Computed values

formula & symmetry & case & experimental value & theory & remark & result \\
\hline
Mn3Ru3AsP2 & P-6 & - & - & PET-OMat-S (machine-learned potential) & without LO-TO splitting & highest-frequency Γ mode without LO–TO splitting 393 cm-1 \\
Ga4AsN3 & P-43m & - & - & revPBE+D3(BJ) & - & calculated band gap 0.0 eV \\
AgZr & No. 123 & - & - & PET-MAD-S 1.6 (machine-learned potential) & - & compression modulus 105 GPa \\
NbTaAsP & No. 44 & +3% biaxial strain in the (010) plane & - & PET-OMat-S (machine-learned potential) & - & V/N 17 Å³/atom \\
TiHfSr$_{2}$O$_{6}$ & No. 38 & +1.5% biaxial strain in the (001) plane, other dimensions held & - & DFT (LDA) & doubtful & hole effective mass m$_{h}$* harmonically averaged over directions 1.519 m0 \\
WNi & No. 123 & on the lattice of NiFe & - & DFT-r2SCAN & - & mean density of states in a window of roughly ±0.2 eV centred on E$_{F}$ 0.725 states/eV per atom; ⟨v$_{F}$⟩ 5.088 10⁵ m/s; largest atomic spin magnetic moment 0.000 Bohr magnetons \\
In$_{2}$MgAs$_{2}$ & No. 166 & - & - & DFT-r2SCAN & - & ΔE$_{f}$ -0.4 eV atom⁻¹ \\
PtRuTaTi & No. 47 & - & - & DFT-PBEsol & - & mean density of states in a window of roughly ±0.2 eV centred on E$_{F}$ 0.976 states/eV per atom; ⟨v$_{F}$⟩ 4.342 10⁵ m/s; arithmetic mean of the Voigt and Reuss shear moduli 85.84 GPa; VRH Young's modulus 230.8 GPa; intraband plasma frequency ω$_{p}$ (isotropic average) 6.254 eV; direction-averaged ρλ 6.434 10⁻¹⁶ Ω m² \\
AsGa$_{2}$BN$_{4}$ & No. 6 & - & - & DFT-PBE & - & m$_{e}$* 0.43 m0 \\
CdAg2Sn & Fm-3m & - & - & DFT-PBEsol & doubtful: the cell is unstable against strain in DFT & single-crystal elastic constant C11 71.11 GPa; single-crystal elastic constant C12 87.27 GPa; single-crystal elastic constant C44 9.59 GPa \\
T′-Nd2CuO4 & I4/mmm & -3% biaxial strain in the (001) plane, other dimensions held & unstrained Nd2CuO4 (I4/mmm): ordered moment 1.3 μB (for Nd, 0.4 K, neutron diffraction) & DFT-PBE & - & DOS at E$_{F}$ 1.597 states/eV per atom; spin polarisation near the Fermi level 95.26 %; largest atomic spin magnetic moment 2.756 Bohr magnetons; mean in-plane stress (negative in compression) -14.05 GPa \\
ZnCuTi$_{2}$Si$_{4}$ & No. 115 & +2.4% biaxial strain in the (110) plane & - & DFT-PBEsol & - & mean density of states in a window of roughly ±0.2 eV centred on E$_{F}$ 0.201 states/eV per atom; energy relative to the unstrained structure 14.44 meV per atom; mean in-plane stress (negative in compression) 6.868 GPa \\
cobalt(II) oxide (CoO) & No. 160 & -3% biaxial strain in the (0001) plane, other dimensions held & - & rigid-ion Morse (force field) & doubtful & energy relative to the unstrained structure 19.97 meV per atom; mean in-plane stress (negative in compression) -9.480 GPa \\
Zn$_{4}$S$_{2}$SeTe & No. 1 & P1 order with 58% unlike pairs & - & DFT-PBEsol & - & hole effective mass m$_{h}$* harmonically averaged over directions 0.245 m0 \\
barium aluminum tantalate (Ba$_{2}$AlTaO$_{6}$) & No. 123 & - & - & DFT-r2SCAN & - & ΔE$_{f}$ -3.3 eV atom⁻¹ \\
ZnCdO$_{2}$ & No. 160 & +3% uniaxial strain along [0001] & - & DFT-PBE & without LO-TO splitting & highest-frequency Γ mode without LO–TO splitting 502 cm-1 \\
ScInO$_{3}$ & No. 160 & - & - & vdW-DF-C09 & doubtful: it includes the strain energy of another functional's geometry & ΔE$_{f}$ -2.3 eV atom⁻¹ \\
NbW$_{2}$TiO$_{8}$ & No. 10 & - & - & DFT-PBE & doubtful: it includes the strain energy of another functional's geometry & ΔE$_{f}$ -2.3 eV atom⁻¹ \\
ε-Ag3Sn & Pmmn & +2.4% biaxial strain in the (010) plane, other dimensions held & - & DFT-PBEsol & - & mean density of states in a window of roughly ±0.2 eV centred on E$_{F}$ 0.290 states/eV per atom \\
VZr$_{3}$Hf$_{2}$N$_{6}$ & No. 5 & -3% uniaxial strain along [010] & - & DFT-r2SCAN & - & lattice parameter a 5.556 Å; cell parameter along the b axis 9.306 Å; c lattice constant 5.529 Å; D$_{calc}$ 9.391 g/cm³; mean nearest-neighbor separation 2.218 Å; shortest Hf–neighbor distance in the first coordination shell 2.197 Å \\
In₂AlGaS₆ & #146 & - & - & RPBE & - & hole effective mass m$_{h}$* harmonically averaged over directions 0.690 m0 \\
Rb2NaBiF6 & P4/mmm & - & Rb2NaBiF6 (Fm-3m): volume 18.24 Å³/atom (diffraction) & AM05 & - & V/N 20 Å³/atom \\
PbGe$_{2}$Si$_{3}$N$_{8}$ & No. 6 & - & - & DFT-PBEsol & - & calculated smallest valence-to-conduction band gap at the same k-point 1.357 eV \\
Nb$_{2}$ScAsS$_{4}$ & No. 164 & - & - & DFT-PBE & doubtful & mean density of states in a window of roughly ±0.2 eV centred on E$_{F}$ 0.258 states/eV per atom \\